## tetragonal scandium niobate in P-4m2, pressurized to 4 GPa
DFT (PBE) results
lattice constant a: 3.497 Å
lattice constant c: 5.198 Å
density: 5.273 g/cm³
mean distance to the nearest neighbour: 2.011 Å
shortest distance from O to its first shell of neighbours: 1.973 Å
longest distance from O to its first shell of neighbours: 2.049 Å

## orthorhombic Hf<sub>3</sub>Ni<sub>2</sub>Si<sub>3</sub> in Cmcm
DFT (PBEsol) results
lattice constant a: 3.811 Å
lattice constant b: 9.736 Å
lattice constant c: 12.81 Å
density: 10.30 g/cm³
mean distance to the nearest neighbour: 2.433 Å
shortest distance from Ni to its first shell of neighbours: 2.257 Å
measured: a = 3.831, b = 9.862, c = 13.003 Å (diffraction, on the paper's own axes), density = 9.97 g/cm³ (orthorhombic, X-ray density, X-ray diffraction)

## KBaI3 in P4/mbm
DFT (r2SCAN) results
lattice constant a: 9.068 Å
lattice constant c: 6.685 Å
density: 3.366 g/cm³
mean distance to the nearest neighbour: 3.485 Å
shortest distance from Ba to another atom: 3.343 Å

## tetragonal W<sub>4</sub>VN<sub>5</sub> in I4/m
DFT (PBEsol) results
lattice constant a: 6.849 Å
lattice constant c: 4.228 Å
density: 14.34 g/cm³
mean distance to the nearest neighbour: 2.101 Å
shortest distance from W to its first shell of neighbours: 2.134 Å
longest distance from W to its first shell of neighbours: 2.314 Å

## rhombohedral Ag<sub>2</sub>NiV<sub>3</sub>O<sub>8</sub> in R-3m
PBE+U results
lattice constant a: 6.101 Å
lattice constant c: 15.68 Å

## orthorhombic Sc<sub>2</sub>InGaN<sub>4</sub> in Pmmm
DFT (PBEsol) results
lattice constant a: 3.135 Å
lattice constant b: 4.522 Å
lattice constant c: 6.305 Å
density: 6.140 g/cm³
mean distance to the nearest neighbour: 2.186 Å

## NdOI in P4/nmm, at 4 GPa
PBE+D3(BJ) results
lattice constant a: 4.014 Å
lattice constant c: 8.097 Å
density: 7.308 g/cm³
mean distance to the nearest neighbour: 2.643 Å
shortest distance from O to its first shell of neighbours: 2.307 Å
longest distance from O to its first shell of neighbours: 2.307 Å
measured: NdOI (PbFCl type, P4/nmm) at ambient pressure: a = 4.056, c = 9.183 Å

## GdPdAl3 in Cmmm
PBE+U results
lattice constant a: 4.335 Å
lattice constant b: 24.54 Å
lattice constant c: 3.830 Å

## alumotantite (aluminum tantalate)
DFT (PBEsol) results
lattice constant a: 4.474 Å
lattice constant b: 11.30 Å
lattice constant c: 4.767 Å
density: 7.495 g/cm³
mean distance to the nearest neighbour: 1.891 Å
shortest distance from Al to another atom: 1.878 Å
measured: a = 4.473, b = 11.308, c = 4.775 Å (diffraction, on the paper's own axes), density = 7.47 g/cm³ (alumotantite)

## tetragonal Hf<sub>2</sub>ZrTiO<sub>8</sub> in P-42m, biaxial ε<sub>∥</sub> = -2.4%, (001) plane
DFT (r2SCAN) results
lattice constant a: 4.918 Å
lattice constant c: 5.166 Å
density: 8.293 g/cm³
mean distance to the nearest neighbour: 1.969 Å
shortest distance from Zr to its first shell of neighbours: 2.163 Å
longest distance from Zr to its first shell of neighbours: 2.203 Å

## rhombohedral Ta<sub>3</sub>CP<sub>2</sub> in R32
DFT (PBEsol) results
lattice constant a: 5.588 Å
lattice constant c: 9.432 Å
density: 12.05 g/cm³
mean distance to the nearest neighbour: 2.411 Å

## orthorhombic Co<sub>3</sub>NiSi<sub>8</sub> in Cmmm, biaxial ε<sub>∥</sub> = +1%, (001) plane
DFT (LDA) results
lattice constant a: 7.576 Å
lattice constant b: 10.70 Å
lattice constant c: 3.707 Å
density: 5.088 g/cm³
mean distance to the nearest neighbour: 2.292 Å
shortest distance from Co to its first shell of neighbours: 2.288 Å